bracewellite (HCrO2); PBE; theoretical density: 4.253 g cm⁻³; average nearest-neighbour interatomic distance: 1.401 angstrom; lattice constant a: 9.856 angstrom; lattice parameter b: 3.010 angstrom; length of lattice vector c: 4.474 angstrom; average Cr-site bond length (6 nearest neighbors): 2.007 angstrom [experimental value: density 4.47 g/cm³ (bracewellite, single crystal), a = 9.86 Å (powder, X-ray diffraction, on the paper's own axes)]
orthorhombic Pt3Rh (No. 65); PBEsol; theoretical density: 19.52 g cm⁻³; average nearest-neighbour interatomic distance: 2.745 angstrom; lattice constant a: 5.493 angstrom; lattice parameter b: 7.766 angstrom; length of lattice vector c: 2.745 angstrom; average Rh-site bond length (12 nearest neighbors): 2.746 angstrom
cubic nickel orthotitanate (Ni2TiO4) (No. 227); PBEsol; theoretical density: 5.391 g cm⁻³; average nearest-neighbour interatomic distance: 1.900 angstrom; lattice constant a: 8.267 angstrom; average Ni-site bond length (6 nearest neighbors): 2.035 angstrom
ScCu2GaO4 (P-3m1); LDA; theoretical density: 5.590 g cm⁻³; average nearest-neighbour interatomic distance: 1.860 angstrom; lattice constant a: 3.050 angstrom; length of lattice vector c: 11.27 angstrom; average Ga-site bond length (6 nearest neighbors): 2.008 angstrom
tetragonal Sc3AlN4 (No. 123); PBE; theoretical density: 4.151 g cm⁻³; average nearest-neighbour interatomic distance: 2.133 angstrom; lattice constant a: 3.147 angstrom; length of lattice vector c: 8.803 angstrom; average Al-site bond length (6 nearest neighbors): 2.178 angstrom
monoclinic SnSi2Ge3 (No. 9); PBEsol; theoretical density: 4.651 g cm⁻³; average nearest-neighbour interatomic distance: 2.430 angstrom; lattice constant a: 6.999 angstrom; lattice parameter b: 12.14 angstrom; length of lattice vector c: 6.991 angstrom; ∠(a, c) of the conventional cell: 109.3 °
monoclinic lithium iron(III) oxide (LiFeO2) (No. 12); PBEsol; theoretical density: 4.641 g cm⁻³; average nearest-neighbour interatomic distance: 1.936 angstrom; lattice constant a: 5.269 angstrom; lattice parameter b: 2.731 angstrom; length of lattice vector c: 5.143 angstrom; ∠(a, c) of the conventional cell: 113.6 ° [experimental value: LiFeO2 (cubic, Fm-3m): density 4.368 g/cm³ (single crystal)]
In2PAs (R3m); PBE; theoretical density: 4.973 g cm⁻³; average nearest-neighbour interatomic distance: 2.607 angstrom; lattice constant a: 4.294 angstrom; length of lattice vector c: 21.05 angstrom; average In-site bond length (4 nearest neighbors): 2.630 angstrom
orthorhombic HInO2 (No. 31); r2SCAN; theoretical density: 6.115 g cm⁻³; average nearest-neighbour interatomic distance: 1.434 angstrom; lattice constant a: 3.294 angstrom; lattice parameter b: 4.603 angstrom; length of lattice vector c: 5.294 angstrom; average In-site bond length (6 nearest neighbors): 2.190 angstrom [experimental value: density 6.25 g/cm³ (X-ray density), a = 3.27, b = 4.56, c = 5.26 Å (diffraction, on the paper's own axes)]
orthorhombic Cu2ZnPbS4 (No. 31); PBEsol; theoretical density: 5.426 g cm⁻³; average nearest-neighbour interatomic distance: 2.316 angstrom; lattice constant a: 7.693 angstrom; lattice parameter b: 6.633 angstrom; length of lattice vector c: 6.333 angstrom; average Pb-site bond length (4 nearest neighbors): 2.601 angstrom
auricupride (Cu3Au); PBEsol (remark: doubtful); theoretical density: 12.62 g cm⁻³
Ca2BiTaO6 (Pmm2); r2SCAN+rVV10; theoretical density: 5.820 g cm⁻³; average nearest-neighbour interatomic distance: 2.053 angstrom; lattice constant a: 3.877 angstrom; lattice parameter b: 7.737 angstrom; length of lattice vector c: 5.384 angstrom; average Ca-site bond length (6 nearest neighbors): 2.504 angstrom